DFT results

r²SCAN predicts that Cs<sub>3</sub>H<sub>2</sub>F [Immm] has a calculated bandgap of 3.15 eV.
rev-vdW-DF2 gives ordered Mo<sub>0.25</sub>W<sub>0.75</sub>O<sub>3</sub> [Cm] a calculated bandgap of 1.18 eV.
r²SCAN predicts that Cl substituting for P in Rh4SiP [R-3m] (1 in 4) has a lattice parameter a of 3.936 angstrom, a lattice constant c of 19.14 angstrom, an average bond length at the dopant site (8 nearest neighbors) of 2.408 angstrom and a relative change in mean atomic volume of 0.783 %.
BEEF-vdW predicts that the (001) facet of NbW<sub>6</sub>Mo<sub>5</sub> [Immm] (13.4 Å thick film) (remark: doubtful: it includes the strain energy of another functional's geometry) has a surface energy of 3.19 J/m^2.
r2SCAN+D3(BJ)-ATM gives Ti substituting for Al (next to 1 Cl) in Al2Te2ClI [Cm] (1 in 12) a cell spin magnetic moment of 1 Bohr magnetons and a maximum atom-resolved spin moment of 0.837 Bohr magnetons.
r2SCAN+rVV10 predicts that a neutral Ti-on-Ta antisite in TiTaCo3Cu [R3m] (24-atom cell) has a near-Fermi-level density of states (DOS, window half-width ≈ 0.4 eV) of 1.244 states/eV per atom.
r²SCAN gives a vanadium-on-Cr substitution in Y<sub>2</sub>CrMoCSi<sub>2</sub> [Cm] (1-in-4 replacement) a lattice parameter a of 10.82 angstrom, a cell length b of 3.772 angstrom, a lattice constant c of 7.076 angstrom, a mean dopant–nearest-neighbour distance of 1.931 angstrom and a relative change in mean atomic volume of 0.667 %.
LDA predicts that the (101) facet of CaCu<sub>8</sub>As<sub>4</sub> [I4/m] (10.7 Å thick film) (remark: doubtful: it includes the strain energy of another functional's geometry) has a surface energy of 1.43 J/m^2.
GGA-PBEsol gives ordered HfS<sub>1.2</sub>Se<sub>0.8</sub> [C2/m] a calculated largest energy gap near the Fermi level of 0.706 eV and a calculated energy gap between occupied and unoccupied states of 0.706 eV. Experimentally, HfS1.2Se0.8 (alloy, CdI2-type layered hexagonal, P-3m1) has a band gap of 1.66 eV (300 K, optical absorption).
HSE06 gives a neutral C interstitial in ordered Hf<sub>1.5</sub>Zr<sub>1.5</sub>NbN<sub>4</sub> [C2/m] (relative to the pure elements, supercell of 48 atoms) (remark: doubtful: it includes the strain energy of another functional's geometry) a formation energy of 6.24 eV.
r²SCAN predicts that the (010) facet of Sr<sub>2</sub>LuNbO<sub>6</sub> [P2<sub>1</sub>/c] (8.7 Å thick film) has a valence band maximum below the vacuum level of 5.78 eV.
GAM gives La4IrO7 [C2/m] a near-Fermi-level density of states (DOS, window half-width ≈ 0.4 eV) of 0.230 states/eV per atom.